Simulation summary

PBEsol gives CaSrC2O6 (R-3) a bulk modulus of 74 GPa.

PBEsol gives In$_{3}$Al$_{2}$P$_{4}$As (R3m) a bulk modulus of 71 GPa.

MACE-MPA-0 (machine-learned potential) gives MgGa$_{4}$ (I4/m) a bulk modulus of 45 GPa.

PBEsol gives Mo$_{2}$NbRu$_{2}$Cu (P4mm) a bulk modulus of 247 GPa.

MACE-MPA-0 (machine-learned potential) predicts that Ba$_{5}$In (P4/mmm) has a bulk modulus of 13 GPa.

PBEsol gives AgCuIn$_{4}$ (P4/mmm) a bulk modulus of 64 GPa.

PBEsol predicts that PtPd$_{5}$GeSi$_{2}$ (Amm2) has a bulk modulus of 196 GPa.

vdW-DF3-opt1 predicts that CsBeAs (P$\bar{6}$m2) has a bulk modulus of 41 GPa.

PET-MAD-S 1.6 (machine-learned potential) gives Ga$_{4}$AlN$_{2}$P$_{3}$ (R3m) a bulk modulus of 106 GPa.

PBEsol predicts that In$_{2}$GaSb$_{3}$ (I$\bar{4}$m2) has a bulk modulus of 45 GPa.

PET-OMat-S (machine-learned potential) gives Sc$_{3}$Pd$_{2}$Ga (P4/mmm) a bulk modulus of 98 GPa.

PBEsol gives LiLuNiSn (F-43m) a bulk modulus of 95 GPa.

PBEsol gives WTaSi2 (P-6m2) a bulk modulus of 207 GPa.

PET-OMAD-S (machine-learned potential) gives CaAg$_{2}$In (Fm$\bar{3}$m) a bulk modulus of 62 GPa.

PBEsol gives NaGaSnO$_{4}$ (I$\bar{4}$) a bulk modulus of 40 GPa.

PET-OMat-S (machine-learned potential) predicts that LuAu$_{4}$Sn (P6/mmm) has a bulk modulus of 88 GPa.

PET-MAD-S 1.6 (machine-learned potential) gives Lu$_{2}$GaTe (R$\bar{3}$m) a bulk modulus of 59 GPa.

PBEsol predicts that Cu$_{2}$GaAlS$_{3}$Se (P1) has a bulk modulus of 85 GPa.

PBEsol predicts that LaNi$_{2}$PO (Cmcm) has a bulk modulus of 162 GPa.

PBEsol predicts that TiPdNiGa (F$\bar{4}$3m) has a bulk modulus of 180 GPa.

r²SCAN predicts that GaNbO4 (P2/c) has a bulk modulus of 216 GPa.

PBEsol predicts that BaZnAsF (P4/nmm) has a bulk modulus of 56 GPa. In experiments on it, the bulk modulus is 56 GPa (powder, synchrotron XRD in a diamond anvil cell to 17.5 GPa).

rVV10 predicts that W$_{2}$Nb$_{2}$S$_{4}$Te$_{3}$Se (Pm) has a bulk modulus of 46 GPa.

PET-OMAD-S (machine-learned potential) predicts that BaMg (Pm-3m) has a bulk modulus of 16 GPa.